DFT results

formula  symmetry  method  remark  calculated band gap [eV]  expt.
Ho3Ag4Sb4  P-43m  r²SCAN  4f levels left out  0.00  -
CsAu  C2/c  HSE  -  1.58  CsAu (Pm-3m): optical gap 2.5 eV (strong excitonic absorption threshold, weaker absorption at lower energies, optical absorption)
stannite CuZn2InS4  I-42m  HSE  -  2.09  -
MgWO4  Cmcm  HSE  -  6.33  MgWO4 (P2/c): optical gap 4.17 eV (at an unstated temperature, by ultraviolet–visible spectroscopy, on a sample made by solid-state reaction)
OsPt4InSi  P4/mmm  r²SCAN  -  0.00  -
Cs2KCd3P3  P-62m  r²SCANh  -  1.02  -
cryolite (Na3AlF6)  -  PBE0  -  9.96  -
marcasite-type OsP2  Pnnm  r²SCAN  -  0.90  optical gap 1.2 eV (at 300 K, by optical reflectance, on a polycrystal)
epsilon-Ag3Sn  -  r²SCAN  -  0.00  band gap 0 eV (a metal, no gap)
VMnAs2  Pmc2_1  r²SCAN  -  0.00  -
Gd3AgGa5  R32  r²SCAN  -  0.00  -
Mg11Bi8  P-3m1  GGA-PBE  -  0.00  -
monoclinic Mg2NiH4  -  GW (G0W0@r²SCAN)  -  2.50  band gap 1.68 eV (low-temperature monoclinic, powder, resistivity and reflection)
La2ReO5  I4/m  GGA-PBE  -  1.05  -
CdI2-type GeI2  -  HSE  -  2.60  band gap 2.59 eV (optical measurement)
Tl2TiBr6  P2_1/c  r²SCAN+rVV10  -  1.53  -
ordered GeSe0.5S0.5  Pmn2_1  r²SCAN+rVV10  -  1.20  GeSe0.5S0.5 (alloy, Pnma): band gap 1.38 eV (polarised absorption and photoreflectance)
NaTlF4  P3  r²SCAN  -  2.91  -
TbPdIn  P-62m  GGA-PBE  4f levels left out  0.00  -
Cs2LiYBi2  P4_2/nmc  r²SCAN+rVV10  -  1.60  -
ZnSi4P4Br2  P-3m1  r²SCAN+rVV10  -  1.06  -
ordered ZrBr1.5Cl0.5  P2_1/m  HSE  -  1.03  -
NaInSe2  I4/mcm  HSEsol  -  2.18  -
LuMoO4(OH)  P21/c  DD-r²SCANH with spin-orbit coupling  -  6.01  -